monoclinic Ag2CO3(001) surface, 15.0 Å thick film / PW91 (remark: doubtful: it includes the strain energy of another functional's geometry) / γ_surf: 0.44 J/m²
cubic SnNb3 / PET-OMat-S (machine-learned potential) / average volume per atom: 18.9 Å3/atom [measured: volume = 18.42 Å³/atom (diffraction)]
monoclinic CoIr(001) surface (C2/m, #12), 12.9 Å thick film / MACE-MPA-0 (machine-learned potential) / γ_surf: 2.75 J/m²
trigonal GaAl5N6(10-10) surface (P31m, #157), 14.1 Å thick film / PBEsol+D3 (remark: doubtful: it includes the strain energy of another functional's geometry) / γ_surf: 2.68 J/m²
rhombohedral ZnMgO2(11-20) surface (R-3m, #166), 9.0 Å thick film / PBE / E_vac − E_CBM: 3.35 eV
Heusler AlFe2V(110) surface, 6.0 Å thick film / PBEsol (remark: doubtful) / γ_surf: 3.15 J/m²
GeS, neutral antisite sulfur on the germanium sublattice (S_Ge) in a sheet, supercell size: 32 atoms / PBE (remark: doubtful) / E_vac − E_VBM: 4.99 eV
monoclinic Zn3Mg4O7 (C2/m, #12), oxygen-site nitrogen (N_O) (site 4 of 4), 1 in every 21 substituted / r2SCAN (remark: doubtful: it includes the strain energy of another functional's geometry) / substitution energy E_sub: 5.30 eV
PdFe (R-3m), Mn substituting for Fe, 25% Mn / WC / electronic DOS in a window of about ±0.4 eV centered on the Fermi energy: 1.008 states/eV per atom / near-E_F spin polarization: -61.16 % / total magnetization of the cell: 13.64 Bohr magnetons / maximum local spin moment: 3.624 Bohr magnetons
trigonal PtSeTe (P3m1, #156) / PBEsol / electronic DOS in a window of about ±0.2 eV centered on the Fermi energy: 0.335 states/eV per atom
rhombohedral GdRbSe2(11-20) surface (R-3m, #166), 4.2 Å thick film / PBEsol / net spin moment: 1.75 μ_B/atom
Ag2CuSn (Pmn21), (100) surface, 9.2 Å film / r2SCAN (remark: doubtful: it includes the strain energy of another functional's geometry) / γ_surf: 0.68 J/m²
monoclinic ScLaGe2Si2 (P2, #3) / PET-OMAD-S (machine-learned potential) / average volume per atom: 20.2 Å3/atom
orthorhombic WTa(010) surface (Cmmm, #65), 13.9 Å thick film / vdW-DF-cx / work function Φ: 4.45 eV
SnGe3TeSe3 (Pm) / rVV10 / average volume per atom: 27.4 Å3/atom
hexagonal GaSe(11-20) surface (P63/mmc, #194), 9.6 Å thick film / PBE / work function Φ: 5.02 eV [measured: GaSe (P-6m2): work function = 5.2 eV (ultraviolet photoemission in ultrahigh vacuum)]
cubic FeAl3Co4 (Im-3m, #229), iron-site molybdenum (Mo_Fe), 1 in every 4 substituted / PBE / a-axis lattice constant: 5.729 Å / mean distance between the dopant and its 8 nearest neighbours: 2.489 Å / volumetric strain based on volume per atom: 1.589 %
orthorhombic Au3AgCs4O4 (Fmm2, #42) / PBE+D3(BJ) (remark: doubtful) / direction-averaged hole mass m_h (harmonic mean): 3.836 mₑ
MoSi2-type AlAu2(110) surface (I4/mmm, #139), 11.7 Å thick film / LDA / electronic DOS in a window of about ±0.2 eV centered on the Fermi energy: 0.242 states/eV per atom
FeSb (P63/mmc), (11-20) surface, 6.0 Å film / PBEsol (remark: doubtful: it includes the strain energy of another functional's geometry) / γ_surf: 1.61 J/m²
monoclinic Na3PS2Se2 (P21, #4) / PBEsol / average distance from P to its 4 nearest neighbors: 2.148 Å
rhombohedral HgTaS2(11-20) surface (R-3m, #166), 8.3 Å thick film / PBEsol / γ_surf: 0.58 J/m²
wolframite-type TaScO4(001) surface (P2/c, #13), 5.1 Å thick film / LDA / average nearest-neighbor distance ⟨d_NN⟩: 1.890 Å / separation of the film's two opposite outermost atomic planes: 4.170 Å / minimum nearest-neighbour distance: 1.820 Å
Si2GeSn (P3m1), neutral Si-on-Sn antisite, 36-atom cell, from the pure elements / optB88-vdW (remark: doubtful: it includes the strain energy of another functional's geometry) / E_f: -0.62 eV
HAlO2 (Pa-3), (001) surface, 4.8 Å film / PBE / E_vac − E_VBM: 6.76 eV
ZrSnS2TeSe, sheet / PBEsol / average nearest-neighbor distance ⟨d_NN⟩: 2.613 Å / geometric thickness (center to center of the outermost atoms): 3.382 Å / a-axis lattice constant: 7.472 Å / cell parameter along the b axis: 7.534 Å / average distance from Se to its 3 nearest neighbors: 2.721 Å / average distance from Te to its 3 nearest neighbors: 2.957 Å
trigonal WMoSSe3 (P3m1, #156), neutral vacancy on the selenium sublattice (V_Se) (site 3 of 3), supercell size: 24 atoms / PBE+D3(BJ) / average outward relaxation of the first-neighbor shell around the defect: -0.077 Å / max. displacement of host atoms: 0.097 Å
hexagonal CoTe (P63/mmc, #194) / PBE / electronic DOS in a window of about ±0.2 eV centered on the Fermi energy: 0.808 states/eV per atom / avg. Fermi velocity v_F: 3.843 10⁵ m/s
orthorhombic MoWSi4 (Pmmn, #59) / PET-OMat-S (machine-learned potential) / isotropic shear modulus μ (Hill approximation): 159.8 GPa / E_Hill: 382.1 GPa
CrB-type CaSi (Cmcm), (001) surface, 3.9 Å film / PBE+rVV10L / work function Φ: 2.88 eV
trigonal Ga3InY2N6 (P31m, #157) / r2SCAN / calculated VBM–CBM gap: 1.36 eV
monoclinic Ga2InAs3 (Cm, #8), neutral antisite gallium on the indium sublattice (Ga_In), biaxial ε_∥ = +0.8% in (10-10) ({211} in cubic indices), 24 atoms/cell, μ_i from the pure elements / r2SCAN (remark: doubtful: it includes the strain energy of another functional's geometry) / E_f: -0.22 eV